| Crystal | Symmetry | System | Theory | Remark | Result | experiment |
|---|---|---|---|---|---|---|
| B19 WIr | Pmma | uniaxial strain ∥ [001]: +1.2% | PET-OMAD-S (machine-learned potential) | - | atomic volume 14.8 Å3/atom | unstrained WIr (Pmma): volume 14.78 Å³/atom (diffraction) |
| NbZrN2 | P-6m2 | - | HSE06 | doubtful | Fermi velocity averaged over the Fermi surface 5.297 10⁵ m/s | - |
| Ne | Fm-3m | - | HSE03 | - | theoretical E_g 14.38 eV | Ne (Fm-3m): band gap 21.58 eV (at an unstated temperature, by optical transmission, on a film) |
| ordered In0.5Ga0.5Sb | P4/mmm | uniaxial strain ∥ [110]: +2% | r²SCAN | doubtful: the k-mesh, or the interpolation on it, may be too coarse | c-axis lattice parameter 5.940 Å; mean nearest-neighbor separation 2.946 Å; d_min(Sb–first shell) 2.946 Å; mean lateral strain ε_lat -0.380 % | - |
| NbWGe2Si2 | C2/m | at 2.5 GPa | HSE06 | - | theoretical E_g 0.00 eV | - |
| CdScAlSe2Te2 | C2 | - | GW (G0W0 from HSE06) | - | theoretical E_g (direct) 2.900 eV | - |
| Sr2CoWO6 | Fm-3m | -0.8% biaxial strain in the (001) plane | PBEsol | - | density of states within about 0.2 eV of the Fermi energy 0.431 states/eV per atom; spin polarisation near the Fermi level -92.28 %; maximum site-projected spin moment 2.588 Bohr magnetons; strain-induced change in total energy 1.369 meV atom⁻¹; mean in-plane stress (negative in compression) -2.156 GPa | unstrained Sr2CoWO6 (P21/c): ordered moment 2.35 μB (powder, for Co, 4 K, neutron diffraction) |
| ordered Hg0.6Zn0.4Te | Cm | - | AM05 | doubtful: the gap is so narrow that the bands may be inverted | directional harmonic mean hole mass ⟨1/m_h*⟩⁻¹ 0.067 m0 | - |
| Sc2MnAuC | P4/mmm | - | r²SCAN | not the ground state; doubtful | ΔE_f -0.69 eV/atom | - |
| C5H8Te3 | C2/c | - | HSE06+D3 | - | atomic volume 15.7 Å3/atom | - |
| MgZn4STe4 | I-4m2 | uniaxial strain ∥ [110]: +4.5% | r²SCAN | - | conduction-band effective mass 0.15 m0 | - |
| Pd4InSn2Sb | Pmm2 | constrained to the Ni4InSn2Sb lattice | PBEsol | - | mean nearest-neighbor separation 2.558 Å; ⟨d⟩ from the Pd site to its 9 NNs 2.664 Å | - |
| RbKCu4Cl4I2 | Pm | - | PET-MAD-S 1.6 (machine-learned potential) | - | atomic volume 26.6 Å3/atom | - |
| SnSi5CGe5 | P3m1 | - | rSCAN | doubtful: it includes the strain energy of another functional's geometry | ΔE_f 0.27 eV/atom | - |
| BaCa5O6 | C2/m | (001) plane strained biaxially by +3% | r²SCAN | doubtful | directional harmonic mean hole mass ⟨1/m_h*⟩⁻¹ 0.997 m0 | - |
| In3GaTeSe3 | Cm | - | rev-vdW-DF2 | - | crystallographic density D_x 5.388 g/cm3; mean nearest-neighbor separation 2.679 Å | - |